Simulation summary

Q: What does LDA give for rhombohedral PdCu intermetallic in R-3m (using the PdAg cell parameters)?
A: The density of states within about 0.2 eV of the Fermi energy is 0.547 states/eV per atom, the Fermi-surface average of vF is 5.790 10⁵ m/s, the Drude plasma energy ħω_p averaged over directions is 5.965 eV, the basal-plane Drude plasma energy ħω_p is 6.184 eV, the unscreened plasma frequency along c is 5.504 eV and the orientation-averaged ρλ product is 9.057 10⁻¹⁶ Ω m².

Q: What does PBEsol+DMFT give for Sr2Ca2Ru4SiGe3 in I4mm (+0.8% biaxial strain in the (001) plane)?
A: The computed bandgap is 0.00 eV.

Q: What does LDA give for monoclinic Ta10CoIr intermetallic in C2/m?
A: The density of states within about 0.4 eV of the Fermi energy is 0.782 states/eV per atom, the spin polarization P close to the Fermi level is 1.24 % and the maximum spin magnetic moment on a single atom is 0.467 μ_B.

Task: estimate the r2SCAN result for tetragonal Mg2Hf2Zr intermetallic in I4/mmm.
Answer: density of states within about 0.2 eV of the Fermi energy 0.648 states/eV per atom

Task: estimate the r2SCAN+D3(BJ) result for trigonal HfSn4S6Se4 in P3m1 (under biaxial strain of -0.75% in the (0001) plane) (remark: without LO-TO splitting).
Answer: highest optical phonon frequency at Γ 358 cm⁻¹

Task: estimate the optPBE-vdW result for MgCuInTe2S in Cm (remark: doubtful: it includes the strain energy of another functional's geometry).
Answer: ΔEf -0.57 eV per atom

Q: What does r2SCAN give for trigonal In6P2As3Sb in P3m1 (remark: metallic, and in good metals electrons carry most of the heat; the lattice part leaves out scattering by electrons, so may be too high)?
A: The lowest q = 0 optical phonon frequency ν_opt (minus sign if imaginary) is 26.89 cm⁻¹, the average κL at room temperature is 13.27 W m-1 K-1, the basal-plane (⊥ c) lattice thermal conductivity at room temperature is 14.77 W m-1 K-1 and the direction-averaged lattice contribution to the thermal conductivity at room temperature with every element isotopically pure is 13.30 W m-1 K-1.

Q: What does HSE06+D3(BJ) give for hexagonal TlGaSSe in P63mc?
A: The ΔEf is -0.44 eV per atom.

Task: estimate the PBEsol result for tetragonal V2WRh intermetallic in P4/mmm.
Answer: bulk modulus K 254 GPa

Q: What does PBEsol give for tetragonal CrCo2Ga intermetallic in I4/mmm?
A: The density of states within about 0.4 eV of the Fermi energy is 0.976 states/eV per atom, the spin polarization P close to the Fermi level is 82.55 %, the frequency of the highest optical mode at Γ in the computed cell is 282.5 cm⁻¹ and the maximum spin magnetic moment on a single atom is 1.498 μ_B.

Q: What does PBEsol give for monoclinic W4Nb3Mo intermetallic in Cm?
A: The lowest q = 0 optical phonon frequency ν_opt (minus sign if imaginary) is 144.1 cm⁻¹.

Q: What does r2SCAN give for hexagonal digallium trisulfide (+2% (11-20) biaxial strain, out-of-plane dimension fixed) (remark: without LO-TO splitting)?
A: The highest optical phonon frequency at Γ is 402 cm⁻¹.
When unstrained Ga2S3 (Cc) is measured, the highest zone-centre phonon is 411 cm⁻¹ (powder, infrared spectroscopy).